Simulation summary

compound & space group & system & experiment & method & remark & result \\
\hline
Ga$_4$MoVZr & #119 & - & - & vdW-DF-cx & - & density of states within about 0.4 eV of the Fermi level 0.530 states/eV per atom \\
Mo$_4$W$_3$ & #139 & neutral V$_{\mathrm{Mo}}$ defect (site 2 of 2), 35-atom cell & - & r2SCAN & - & density of states within about 0.4 eV of the Fermi level 0.534 states/eV per atom \\
CoRhTi & #13 & - & - & PBEsol & - & density of states within about 0.4 eV of the Fermi level 0.956 states/eV per atom; spin polarisation near the Fermi level -2.79 % \\
CaCuO$_2$ & #63 & Se$_{\mathrm{O}}$ defect (3-fold site), 1 in 16 & - & HSE12s & doubtful: the cell isn't fully relaxed & density of states within about 0.4 eV of the Fermi level 0.014 states/eV per atom \\
CMo$_2$Si$_2$Sr & #123 & N$_{\mathrm{C}}$ defect, 1 in 4 & - & HSE06 & - & density of states within about 0.4 eV of the Fermi level 0.305 states/eV per atom \\
Ag$_4$GeSb$_3$Te$_8$ & #166 & - & - & PBEsol & - & density of states within about 0.4 eV of the Fermi level 0.312 states/eV per atom \\
TiTaB3 & Cmcm & neutral Ta vacancy, 50-atom cell & - & r2SCAN+SOC & - & density of states within about 0.4 eV of the Fermi level 0.205 states/eV per atom \\
ScCu9In2 & C2/m & neutral Cu-on-In antisite, 36-atom cell & - & HSE06 & - & density of states within about 0.4 eV of the Fermi level 0.383 states/eV per atom \\
Ga$_2$PdRhTi$_2$ & #187 & neutral Rh$_{\mathrm{Ga}}$ defect (next to 3 Pd, 2 Rh and 6 Ti), 36-atom cell & - & BEEF-vdW & - & density of states within about 0.4 eV of the Fermi level 0.655 states/eV per atom \\
Ta2WMoCo8 & P3m1 & Sc substituting for Ta (next to 12 Co, 3 Ta and 1 W), 1 in 6 & - & PBEsol & - & density of states within about 0.4 eV of the Fermi level 1.450 states/eV per atom; spin polarisation near the Fermi level -7.92 %; net spin moment of the cell 8.588 μB; largest spin moment on one atom 0.551 μB \\
Bi$_2$IO$_4$Yb & #123 & S$_{\mathrm{O}}$ defect, 1 in 16 & - & HSEsol & - & density of states within about 0.4 eV of the Fermi level 0.367 states/eV per atom \\
ordered Ta$_{0.5}$Nb$_{0.5}$C & #160 & - & - & r2SCAN+SOC & - & density of states within about 0.4 eV of the Fermi level 0.333 states/eV per atom \\
IrNb & #123 & Sc$_{\mathrm{Ir}}$ defect, 1 in 16 & - & r2SCAN & - & density of states within about 0.4 eV of the Fermi level 0.719 states/eV per atom \\
C$_7$GeSi$_8$ & #25 & neutral V$_{\mathrm{Si}}$ defect (site 3 of 6), 64-atom cell & - & rVV10 & - & density of states within about 0.4 eV of the Fermi level 0.139 states/eV per atom \\
MnRh$_2$Zr & #123 & neutral B$_{\mathrm{i}}$ defect, 32-atom cell & - & PBEsol & not the ground state & density of states within about 0.4 eV of the Fermi level 0.526 states/eV per atom; spin polarisation near the Fermi level -23.58 %; net spin moment of the cell 34.29 μB; largest spin moment on one atom 3.788 μB \\
FeNiAs & P31m & neutral H interstitial, 27-atom cell & - & BEEF-vdW & not the ground state & density of states within about 0.4 eV of the Fermi level 0.765 states/eV per atom; spin polarisation near the Fermi level -36.10 %; net spin moment of the cell 20.72 μB; largest spin moment on one atom 2.496 μB \\
InLaScZn & #131 & - & - & PBEsol & - & density of states within about 0.4 eV of the Fermi level 0.910 states/eV per atom; shear modulus (Hill average) 16.62 GPa; Young's modulus (Hill average) 45.53 GPa; elastic constant C11 110.1 GPa; elastic constant C12 19.66 GPa; elastic constant C13 50.66 GPa \\
AgRh$_3$Sb$_4$Sr$_2$ & #115 & neutral Rh$_{\mathrm{Sb}}$ defect (site 2 of 3), 30-atom cell & - & r2SCAN+SOC & - & density of states within about 0.4 eV of the Fermi level 0.613 states/eV per atom \\
HfPd$_5$Zn & #123 & neutral Zn$_{\mathrm{Hf}}$ defect, 28-atom cell & - & HSE06 & - & density of states within about 0.4 eV of the Fermi level 0.312 states/eV per atom \\
As$_4$Cu$_3$La$_2$Pd & #21 & Li$_{\mathrm{Cu}}$ defect (4-fold site), 1 in 9 & - & PBEsol & - & density of states within about 0.4 eV of the Fermi level 0.301 states/eV per atom \\
hexagonal MoP & - & - & - & r2SCAN & - & density of states within about 0.4 eV of the Fermi level 0.382 states/eV per atom \\
HfNiRuSi$_2$ & #119 & neutral Ni$_{\mathrm{Hf}}$ defect, 25-atom cell & - & PBEsol & - & density of states within about 0.4 eV of the Fermi level 0.469 states/eV per atom \\
Ga$_4$InIrY & #123 & - & - & r2SCAN+D3(BJ)+SOC & - & density of states within about 0.4 eV of the Fermi level 0.280 states/eV per atom \\
Ba$_3$Hf$_2$O$_9$Y & #164 & - & - & PBEsol & - & density of states within about 0.4 eV of the Fermi level 0.699 states/eV per atom \\
MgRh$_2$Si & #123 & neutral Rh$_{\mathrm{Mg}}$ defect, 32-atom cell & - & HSE06 & doubtful: a missing or small moment may come from starting with too little spin, or none & density of states within about 0.4 eV of the Fermi level 0.277 states/eV per atom \\
GaMn$_3$ & #11 & - & GaMn3 (I4/mmm): ordered moment = 2 μB (powder, for Mn, neutron diffraction) & r2SCAN & doubtful: the cell isn't fully relaxed & density of states within about 0.4 eV of the Fermi level 0.748 states/eV per atom; spin polarisation near the Fermi level 2.25 %; largest spin moment on one atom 3.727 μB \\
Ti2TaAl9 & P-1 & - & - & HSE06 & - & density of states within about 0.4 eV of the Fermi level 0.264 states/eV per atom \\
Nb2VWC3 & R3m & neutral Nb interstitial, 28-atom cell & - & r2SCAN & doubtful: a label or description may not fit the structure that was computed & density of states within about 0.4 eV of the Fermi level 0.428 states/eV per atom \\
La$_3$Pd$_4$ & #148 & neutral O$_{\mathrm{i}}$ defect, 28-atom cell & - & HISS & - & density of states within about 0.4 eV of the Fermi level 0.426 states/eV per atom \\
ZrS & P4/nmm & Pd substituting for Zr, 1 in 16 & - & HSE03 & doubtful: the cells may differ in a second way, such as a distortion that only some of them made, so their differences needn't come from the stated change & density of states within about 0.4 eV of the Fermi level 0.422 states/eV per atom \\
AlCTi$_3$ & #166 & - & - & r2SCAN+SOC & - & density of states within about 0.4 eV of the Fermi level 0.651 states/eV per atom \\
AuBa$_2$Cu & #38 & neutral V$_{\mathrm{Ba}}$ defect (6-fold site), 24-atom cell & - & PBEsol & - & density of states within about 0.4 eV of the Fermi level 0.692 states/eV per atom \\